Computed values

Task: estimate the r²SCAN+SOC result for a (010)-oriented GaAl₂P₂Sb surface in Cm, No. 8 (4.0 Å film).
Answer: ionisation energy 5.8 eV

Q: What does DFT-r2SCAN give for a (112̄0)-oriented KScSe₂ surface in R3m, No. 160 (5.9 Å film)?
A: The ionisation energy is 4.5 eV.

Task: estimate the DFT-HSE06 result for a (100)-oriented Al₃B₂As₅ surface in Imm2, No. 44 (5.6 Å film).
Answer: ionisation energy 5.6 eV

Task: estimate the DFT-HSE06 result for a (110)-oriented Cu₂HgSiSe₂Te₂ surface in Fmm2, No. 42 (5.9 Å film) (remark: doubtful: this k-mesh is coarse for a metal).
Answer: ionisation energy 5.7 eV

Q: What does sX-LDA give for a (112̄0)-oriented In₂Al₂P₃As surface in P3m1, No. 156 (10.1 Å film)?
A: The ionisation energy is 5.8 eV.

Task: estimate the DFT-PBEsol result for a (101̄0)-oriented MgCd₃Zn₂S₆ surface in P31m, No. 157 (6.0 Å film).
Answer: ionisation energy 6.3 eV

Q: What does HISS give for a (112̄0)-oriented strontium titanate surface in R3̄, No. 148 (5.4 Å film)?
A: The ionisation energy is 7.3 eV.
Experimentally, SrTiO3 (cubic perovskite, Pm-3m) has an ionisation energy of 7.5 eV ((001) face, photoelectron spectroscopy).

Q: What does HISS give for a (010)-oriented GaAlAsSb surface in Pmm2, No. 25 (6.3 Å film)?
A: The ionisation energy is 5.3 eV.

Task: estimate the DFT-r2SCAN result for the (11-20) surface of Cs2PtF6 in P-3m1 (12.4 Å film).
Answer: ionisation energy 6.4 eV

Q: What does r²SCAN+rVV10 give for a (112̄0)-oriented BaMnPtO₆ surface in P312, No. 149 (10.2 Å film)?
A: The ionisation energy is 6.0 eV.

Task: estimate the HISS result for a substitutional vanadium impurity at the Pt site (next to 3 Se and 3 Te) in a sheet of Pt₃Se₄Te₂ (1 in 9) (remark: doubtful).
Answer: ionisation energy 5.4 eV

Q: What does HISS+SOC give for a (010)-oriented HgZn₂Te₃ surface in Imm2, No. 44 (6.6 Å film)?
A: The ionisation energy is 5.6 eV.

Q: What does MS1 give for the (10-10) surface of Ge2Si in P-3m1 (13.7 Å film, hydrogen-capped)?
A: The ionisation energy is 4.7 eV.

Task: estimate the MS2 result for a (110)-oriented RbKNaSb surface in F4̄3m, No. 216 (8.6 Å film).
Answer: ionisation energy 2.2 eV

Task: estimate the DFT-r2SCAN result for a (010) film of CuInS2 (about 8 Å thick (on the ordered crystal's own axes), with Te for the outermost S).
Answer: ionisation energy 5.3 eV

Task: estimate the DFT-r2SCAN result for a (010)-oriented PbCdSn₂Te₄ surface in C2/m, No. 12 (11.1 Å film).
Answer: ionisation energy 4.5 eV

Task: estimate the r²SCAN+D4 result for a (311)-oriented calcium fluoride surface in Fm3̄m, No. 225 (16.3 Å film).
Answer: ionisation energy 7.7 eV
In experiments on CaF2 (Fm-3m), the ionisation energy is 11.96 eV (printed as work function, counted from valence band top).

Task: estimate the HISS result for a sheet of MnNiS4 (remark: doubtful).
Answer: ionisation energy 6.2 eV

Task: estimate the HISS result for the (010) surface of ZnBi2F8 in C2/m (3.7 Å film).
Answer: ionisation energy 9.1 eV

Task: estimate the DFT-PBEsol result for the (11-20) surface of Be2HgZnTe4 in P3m1 (4.2 Å film).
Answer: ionisation energy 5.7 eV

Task: estimate the DFT-r2SCAN result for a (110)-oriented SrCaO₂ surface in P4/mmm, No. 123 (12.4 Å film).
Answer: ionisation energy 3.8 eV

Task: estimate the PBEsol+D3(BJ) result for the (11-20) surface of CdZn4S2Te3 in R3m (4.2 Å film).
Answer: ionisation energy 5.7 eV

Q: What does r²SCAN+rVV10 give for a (112̄0)-oriented SrPdF₆ surface in R3̄m, No. 166 (3.6 Å film)?
A: The ionisation energy is 8.6 eV.

Q: What does DFT (LDA) give for a 2D sheet of GaBNP in C2/m, No. 12 (5 layers)?
A: The ionisation energy is 5.8 eV.